Calculations on the (210) face of Ba₃Sn₂ (P4/mbm, #127) with r2SCAN+rVV10 yield a specific surface energy of 0.6 J m-2.
With r2SCAN+rVV10, we obtain for K2PdTe2 (Immm) a ρ of 4.58 g/cm^3, a formation energy with respect to competing phases of -32 meV/atom and a cohesive energy of the solid of 3.19 eV atom⁻¹.
Calculations on the (001) face of ordered Mg₀.₅Zn₀.₅S (P-4m2, #115) with r2SCAN+rVV10 yield a specific surface energy of 0.8 J m-2.
Calculations on Zr₂TiC₃ (P-3m1, #164) with r²SCAN yield a modulus of rigidity (G) of 172 GPa and an elastic modulus of 416 GPa.
Calculations on LiGa(BO3)(OH)·H2O (Cc) with HSE06 yield a calculated E_g of 6.4 eV.
Calculations on the (11-23) surface of Sc2Rh3Ga (R-3m) with r²SCAN yield an E_ad (intact CH₄, r2SCAN) of -0.27 eV.
With r2SCAN+rVV10, we obtain for Ba₇HfN₆ (Pbcn, #60) an elongation of the equilibrium crystal shape of 1.03, a fraction of the Wulff shape covered by the predominant {hkl} family of 49 %, a mean surface energy of the equilibrium morphology of 0.75 J m-2 and an energy of formation for a particle 5 nanometres in size of -0.802 eV atom⁻¹.
With r2SCAN+U, we obtain for LaCuO₃ (Pnma, #62) a magnetic moment of 0.0 μB/atom.
With HSEsol, we obtain for Sr2HfS4 (Pbam) a static k value of 28.
With r2SCAN+rVV10, we obtain for baddeleyite-type TaON a ρ of 11.02 g/cm^3, a formation energy with respect to competing phases of -81 meV/atom and a cohesive energy of the solid of 7.57 eV atom⁻¹.
Calculations on AlSiTe₃ (P-31m, #162) with the study of doping limits (r2SCAN+rVV10, against HSE06's band edges) yield an n-type dopability limit below the conduction-band minimum (CBM) of 0.02 eV and an E_F − E_V at the p-type doping limit of 0.05 eV.
Calculations on the (310) face of Hf₃Ge₂ (P4/mbm, #127) with r²SCAN yield a work function Φ of 3.9 eV.
With BEEF-vdW, on RPBE's structures, we obtain for the (31-3) surface of Ru5Ir7 (Cm) a BEEF-vdW hydrogen adsorption energy E_ads of -0.42 eV, a BEEF-vdW sulfur adsorption energy E_ads of -2.43 eV and a BEEF-vdW adsorption energy of H relative to that of S of 2.01 eV.
Calculations on B-Ta₂O₅ with HSE06 yield a calculated lowest direct bandgap of 4.94 eV and a calculated band gap including spin-orbit coupling of 4.70 eV. As measured, Ta2O5 (Amm2) has a band gap of 4.0 eV (powder, diffuse reflectance). As measured, Ta2O5 (phase not stated) has a band gap of 4.2 eV (300 K).
Calculations on GeVO₄ (I4₁md, #109) with r2SCAN+U yield a ρ of 5.43 g/cm^3 and a formation energy with respect to competing phases of -3 meV/atom.
Calculations on BaRh₅Sb₃ (Cmcm, #63) with r²SCAN yield a ρ of 9.16 g/cm^3, a formation energy with respect to competing phases of -17 meV/atom, a cohesive energy of the solid of 4.70 eV atom⁻¹ and a total density of states (TDOS) at E_F of 0.49 per eV per atom.
With RPBE, we obtain for the (001) surface of Ruddlesden–Popper Sr3Ti2O7 (I4/mmm) (remark: on (001), next to O and Sr) a DFT-RPBE energy of side-by-side H₂ dissociation products of 0.28 eV.
Calculations on CsPd5As3 (Cmcm) with r²SCAN yield a cell volume per atom of 20 Å³ per atom.
Calculations on the (001) face of HgGeSe (P2₁/m, #11) (differently terminated) with r2SCAN+rVV10 yield a specific surface energy of 0.4 J m-2.
Calculations on N on O's site in β-V2O5 (P21/m) with the study of a defect (r2SCAN+rVV10, along one configuration coordinate) yield a HR factor of the defect of 9.6 and a room-temperature spectral width of the acceptor emission of 0.533 eV.
With RPBE, we obtain for the (121) face of Sc₃Ni₄Si₄ (Immm, #71) an E_ad of H using RPBE of -0.62 eV.
Calculations on cinnabar-type HgSe (P3₂21, #154) with r2SCAN+rVV10 yield a ρ of 8.89 g/cm^3, a formation energy with respect to competing phases of -157 meV/atom and a cohesive energy of the solid of 1.98 eV atom⁻¹. In experiments on HgSe (F-43m), the cohesive energy is 344 kJ/mol (heats of formation). In experiments on HgSe (sphalerite, F-43m), the density is 8.25 g/cm³.
With r²SCAN, we obtain for the (010) face of Ga₃O₃N (Imm2, #44) a specific surface energy of 1.6 J m-2.
With r2SCAN+rVV10, we obtain for MoCd₁₁As₂₄ (P2, #3) a cell volume per atom of 25 Å³ per atom.